Computed values

crystal	symmetry	theory	bulk modulus [GPa]	measured
monoclinic ZrO2	P21/c	SCAN, Reuss's bound, as under hydrostatic pressure	174	bulk modulus 159 GPa (powder, 298 K, synchrotron X-ray diffraction under hydrostatic pressure)
Na2Mg(CO3)2	R-3	LDA, Reuss's bound, as under hydrostatic pressure	82	bulk modulus 71.1 GPa (single crystal, synchrotron single-crystal XRD in a diamond-anvil cell to 13.7 GPa)